formula & symmetry & system & theory & remark & highest phonon wavenumber at q = 0 (without LO–TO splitting) [cm^-1] & expt. \\
\hline
scandium hafnium oxide ScHfO & #129 & - & HSE06 hybrid DFT & without LO-TO splitting & 425 & - \\
Sr2RuGa & R3m & +1.5% biaxial strain in the (0001) plane, other dimensions held & PET-MAD-S 1.6 (machine-learned potential) & without LO-TO splitting & 214 & - \\
tin telluride SnTe3 & #123 & - & DFT (PBEsol) & without LO-TO splitting & 148 & - \\
Ti-Cu-Ag compound Ti2CuAg3 & #187 & +0.75% biaxial strain parallel to (11-20) & SevenNet-l3i5 (machine-learned potential) & without LO-TO splitting & 205 & - \\
Ta-Mo-W compound Ta3MoW4 & #123 & - & DFT (PBEsol) & without LO-TO splitting & 255 & - \\
A15 V3Sn & Pm-3n & - & GAM & without LO-TO splitting & 276 & - \\
Ba-Rh-Sn compound BaRh2Sn2 & #139 & - & HSE06 hybrid DFT & without LO-TO splitting & 224 & - \\
Mg-Rh-Zn compound Mg4RhZn & #123 & - & DFT (PBEsol) & without LO-TO splitting & 336 & - \\
Ga2BN2P & Imm2 & -1% uniaxial strain along [001] & DFT (PBEsol) & without LO-TO splitting & 822 & - \\
Y-Ni-In compound YNi4In & #216 & - & DFT (PBEsol) & without LO-TO splitting & 303 & - \\
AlSbO3 & R3m & - & r2SCAN meta-GGA & without LO-TO splitting & 701 & - \\
lithium iridium bismuth oxide LiIrBi2O6 & #146 & -3.6% (11-20) biaxial strain, out-of-plane dimension fixed & PET-OMat-S (machine-learned potential) & without LO-TO splitting & 638 & - \\
rhombohedral GeTe & - & uniaxial strain ∥ [11-20]: +2% & r2SCAN meta-GGA & without LO-TO splitting & 154 & unstrained GeTe (rhombohedral, R3m): highest zone-centre phonon 122 cm⁻¹ (A1 mode, Raman) \\
Na2VI3F & #71 & - & DFT (PBEsol) & without LO-TO splitting & 422 & - \\
HCl & Cmc21 & at 1 GPa & HSE06+D3 & without LO-TO splitting & 2733 & HCl (Cmc21) at ambient pressure: highest zone-centre phonon 2748 cm⁻¹ (77 K, vibrational spectroscopy) \\
strontium lead tin oxide SrPb2SnO & #123 & lattice parameters set to Ba2SrSnO values & MACE-MPA-0 (machine-learned potential) & without LO-TO splitting & 176 & - \\
calcium oxide CaO2 & #205 & - & r2SCAN meta-GGA & without LO-TO splitting & 893 & - \\
ilmenite CdSnO3 & - & +1.2% biaxial strain parallel to (10-10) & r2SCAN meta-GGA & without LO-TO splitting & 614 & - \\
Ti2PtIrCu2Al2 & #115 & - & DFT (PBEsol) & without LO-TO splitting & 341 & - \\
L12 CrNi3 & #221 & uniaxial strain ∥ [001]: -1% & r2SCAN meta-GGA & without LO-TO splitting & 293 & - \\
La-Cu-Ag compound La2CuAg & #160 & - & DFT (PBEsol) & without LO-TO splitting & 130 & - \\
CdInAsS & #160 & - & PET-OMAD-S (machine-learned potential) & without LO-TO splitting & 268 & - \\
Ga2Al2P3Sb & R3m & - & r2SCAN meta-GGA & without LO-TO splitting & 448 & - \\
titanium nitride Ti3N4 & #166 & - & DFT (PBEsol) & without LO-TO splitting & 709 & - \\